DFT results

## LiCuIn2Se4 (I-4), -1.2% biaxial strain in the (001) plane
PBE results
remark: without LO-TO splitting
maximum zone-center phonon frequency (no LO-TO splitting): 349 1/cm

## HfSnS4 (P-3m1)
rev-vdW-DF2 results
V/N: 22.5 Å^3/atom

## schafarzikite-type NiSb$_{2}$O$_{4}$
PBE+U results
calculated gap between occupied and unoccupied bands at the sampled k-points (may overestimate the band gap, reported as 0 below 0.1 eV): 2.33 eV

## ordered Cd$_{0.5}$Zn$_{0.5}$O (R3m, no. 160)
B3LYP results
calculated band gap E$_{g}$: 1.70 eV

## WMo2S6 (Cm), +3% biaxial strain in the (001) plane, other dimensions held
vdW-DF2 results
calculated minimum direct band gap: 0.437 eV

## PtPd (I4$_{1}$/amd, no. 141), [001], [110] shear strain component = +3.6%
EAM (force field) results
E(ε) − E(0): 5.259 meV/atom
shearing stress: 3.148 GPa

## In$_{6}$GaP$_{7}$ (R3m, no. 160)
SevenNet-0 (machine-learned potential) results
remark: without LO-TO splitting
maximum zone-center phonon frequency (no LO-TO splitting): 334 1/cm

## ordered Mo$_{0.5}$W$_{0.5}$S$_{0.5}$Se$_{1.5}$ (P3m1, no. 156)
GLLB-SC results
effective mass of electrons: 0.73 m_0

## ordered Sn$_{0.2}$Si$_{0.8}$ (Cm, no. 8), ε$_{biax}$ = +0.5% in the (010) plane
GLLB-SC results
effective mass of electrons: 0.26 m_0

## ordered Sn$_{0.5}$Si$_{0.5}$O$_{2}$ (P2$_{1}$, no. 4), ε$_{biax}$ = +0.8% in the (100) plane
PBE results
E(ε) − E(0): 0.196 meV/atom
mean in-plane normal stress in the tension-positive convention: 0.334 GPa

## ordered Ba$_{0.5}$Ca$_{0.5}$NbO$_{3}$ (P4/mmm, no. 123), ε$_{biax}$ = -2% in the (001) plane
WC results
electronic density of states near the Fermi level (within about 0.2 eV): 0.239 states/eV per atom

## Sr$_{3}$MnRuO$_{6}$ (R$\bar{3}$c, no. 167)
PBE+U results
V/N: 14.1 Å^3/atom

## ordered SnSe$_{1.25}$S$_{0.75}$ (Cm, no. 8), ε$_{biax}$ = -1% in the (010) plane
HSE06@PBE results
calculated band gap E$_{g}$: 1.12 eV

## IrNi$_{5}$Cu$_{2}$Al$_{8}$ (Cmmm, no. 65), ε$_{biax}$ = +2% in the (001) plane
SevenNet-l3i5 (machine-learned potential) results
E(ε) − E(0): 6.707 meV/atom
mean in-plane normal stress in the tension-positive convention: 4.103 GPa

## Ag$_{2}$CuIn (P3m1, no. 156)
SCAN results
calculated band gap E$_{g}$: 0.00 eV

## ZrGeO$_{4}$ (zirconium germanate) (P$\bar{4}$2$_{1}$m, no. 113)
rigid-ion Morse (force field) results
V/N: 11.1 Å^3/atom
experiment: ZrGeO4 (I41/a): volume = 10.41 Å³/atom (diffraction)